When SrMgScPt2 (space group I-4m2, tetragonal) (same cell size and shape as SrMgTiPt2) is calculated with r²SCAN, the calculated VBM–CBM gap is 0.00 eV.
When Mg4IrPtAl2 (space group P-6m2, hexagonal) is calculated with LDA, the calculated VBM–CBM gap is 0.00 eV.
When LaPt4Pd (space group F-43m) is calculated with HISS, the calculated VBM–CBM gap is 0.00 eV.
As measured, unstrained AgMnO2 (C2/m) has a band gap of 1.43 eV (powder, indirect optical transition). When AgMnO2 (space group C2/m, monoclinic) (ε_biax = +1% in the (100) plane) is calculated with GGA-PBEsol (remark: not the ground state), the calculated VBM–CBM gap is 0.00 eV.